Computed values

Crystal & Symmetry & System & Method & Remark & Result & lab value \\
\hline
Co4P4Se3S & R3 & - & HSE & - & computed VBM–CBM gap 1.75 eV & - \\
tetragonal P$_{2}$O$_{2}$Te & I4/mmm & - & rMS-RPBEl & - & cell volume per atom 14.1 Å3/atom & - \\
cubic Cr$_{3}$Ge & Pm-3n & -1.5% biaxial strain parallel to (111) & GGA-PBEsol & without LO-TO splitting & highest phonon wavenumber at q = 0 (without LO–TO splitting) 343 1/cm & - \\
B1 MgSe & - & uniaxially strained by -1.5% along [111] & r²SCAN & without LO-TO splitting & highest phonon wavenumber at q = 0 (without LO–TO splitting) 188 1/cm & - \\
AgInSnTe3Se & P1 & - & GGA-PBEsol & - & CBM effective mass 0.06 m₀ & - \\
tetragonal NbCrN & P4/nmm & uniaxial [001] strain of +2%, laterally clamped & r²SCAN & - & density of states N(E) averaged over approximately E$_{F}$ ± 0.2 eV 0.361 states/eV per atom; E(ε) − E(0) 6.516 meV per atom; uniaxial stress (tension positive) 8.949 GPa & - \\
monoclinic KNa$_{2}$POS$_{3}$ & Cm & pressure: 1 GPa & GGA-PBEsol & without LO-TO splitting & highest phonon wavenumber at q = 0 (without LO–TO splitting) 1000 1/cm & - \\
orthorhombic ordered Ba$_{0.75}$Ca$_{0.25}$Se & Cmmm & - & r²SCAN & - & heat of formation -2.33 eV per atom & - \\
tetragonal LiCdPS$_{4}$ & I-4 & using the LiCdPSe$_{4}$ cell parameters & r²SCAN & - & min. optical phonon freq. at Γ (imag. as negative) 65.12 1/cm; average high-frequency dielectric constant 4.034; orientationally averaged refractive index in the long-wavelength limit 2.008; optical birefringence (extraordinary minus ordinary) 0.048 & - \\
cesium rubidium indium fluoride Cs₂RbInF₆ & Fm3̄m & - & vdW-DF-cx & - & cell volume per atom 20.9 Å3/atom & - \\
monoclinic ordered In$_{0.75}$Al$_{0.25}$P & Pm & - & WC & - & computed VBM–CBM gap 1.15 eV & In0.75Al0.25P (alloy, P63mc): band gap 2.05 eV (nanostructure, 300 K, cathodoluminescence) \\
ordered In₀.₂₅Ga₀.₂₅Al₀.₅N & C2/m & - & BEEF-vdW & - & computed VBM–CBM gap 1.94 eV & - \\
tetragonal SrHg$_{2}$In$_{2}$ & I4/mmm & - & r²SCAN & - & cell volume per atom 27.2 Å3/atom & - \\
cubic ZnSiO$_{3}$ & Pm-3m & - & MACE-MPA-0 (machine-learned potential) & - & min. optical phonon freq. at Γ (imag. as negative) -107.2 1/cm & - \\
tetragonal VO & P4/nmm & - & LDA & - & density of states N(E) averaged over approximately E$_{F}$ ± 0.2 eV 0.770 states/eV per atom; mean Fermi velocity ⟨v$_{F}$⟩ 3.406 10⁵ m/s & - \\
hexagonal TiSeTe & P6$_{3}$mc & - & r2SCAN+D3(BJ) & - & mass density 5.604 g/cm3; nearest-neighbor distance averaged over all atoms 2.614 Å; cell length a 3.646 Å; length of lattice vector c 13.10 Å; mean bond length between the Ti site and its 6 nearest neighbours 2.656 Å & TiSeTe (CdI2 type, P-3m1): density 5.79 g/cm³ (X-ray diffraction) \\
rhombohedral Ti$_{2}$Ru$_{3}$Bi$_{2}$ & R3m & using the Ti$_{2}$Ru$_{3}$Sb$_{2}$ cell parameters & GGA-PBEsol & without LO-TO splitting & highest phonon wavenumber at q = 0 (without LO–TO splitting) 263 1/cm & - \\
CsAgSeF6 & P312 & - & r²SCAN & - & min. optical phonon freq. at Γ (imag. as negative) -68.48 1/cm; average high-frequency dielectric constant 2.276; orientationally averaged refractive index in the long-wavelength limit 1.508; optical birefringence (extraordinary minus ordinary) -0.093 & - \\
monoclinic Zr$_{2}$PSe$_{2}$ & C2/m & - & r2SCAN+D3(BJ) & - & density of states N(E) averaged over approximately E$_{F}$ ± 0.4 eV 0.305 states/eV per atom; largest normal-mode wavenumber at the simulation cell's Brillouin-zone center 377.5 1/cm & - \\
orthorhombic ZnP$_{2}$ & Pna2$_{1}$ & - & r²SCAN & - & cell volume per atom 19.7 Å3/atom & ZnP2 (P43212): volume 19.82 Å³/atom (diffraction) \\
KLiCu2Br4 & I222 & - & HSE & - & computed minimum vertical band gap 4.322 eV; hole effective mass (harmonic mean over directions) 1.113 m₀ & - \\
monoclinic Tl$_{2}$ZrBr$_{6}$ & C2/m & - & GGA-PBEsol & without LO-TO splitting & highest phonon wavenumber at q = 0 (without LO–TO splitting) 221 1/cm & - \\
tetragonal In$_{3}$BN$_{2}$P$_{2}$ & P-4m2 & - & HSE & - & density of states N(E) averaged over approximately E$_{F}$ ± 0.2 eV 0.061 states/eV per atom & - \\
trigonal CaLaPt$_{2}$Zn$_{2}$ & P-3m1 & - & r²SCAN & doubtful & density of states N(E) averaged over approximately E$_{F}$ ± 0.2 eV 0.530 states/eV per atom & - \\
tetragonal CoCu$_{5}$ & P4/mmm & - & r²SCAN & - & heat of formation 0.06 eV per atom & - \\
MgZr2C & P63/mmc & - & AM05+SOC & - & density of states N(E) averaged over approximately E$_{F}$ ± 0.2 eV 0.774 states/eV per atom & - \\
tetragonal Mg$_{2}$ZrPt$_{3}$ & P4/mmm & using the Mg$_{2}$TaPt$_{3}$ cell parameters & r²SCAN & - & electron-phonon resistivity at 300 K 9.6 micro-ohm cm & - \\
AlB2-type VB$_{2}$ & P6/mmm & - & r²SCAN & without LO-TO splitting & highest phonon wavenumber at q = 0 (without LO–TO splitting) 931 1/cm & - \\
α-YAl$_{3}$ & - & - & HSE & - & cell volume per atom 19.6 Å3/atom & - \\
tetragonal Ti$_{2}$Ge & I4/mcm & - & r²SCAN & - & min. optical phonon freq. at Γ (imag. as negative) 118.7 1/cm & - \\
tetragonal Pb$_{4}$CGe$_{3}$ & P-4m2 & - & PET-OMat-S (machine-learned potential) & - & C$_{44}$ 26.80 GPa; Poisson's ratio (Voigt–Reuss–Hill average) 0.313; polycrystalline P-wave velocity 3.051 km/s; isotropic aggregate V$_{S}$ 1.591 km/s; Debye temperature from elastic constants 171.4 K & - \\
monoclinic IrSi & P2$_{1}$/c & - & GGA-PBEsol & - & cell volume per atom 13.6 Å3/atom & IrSi (Pnma): volume 13.99 Å³/atom (diffraction) \\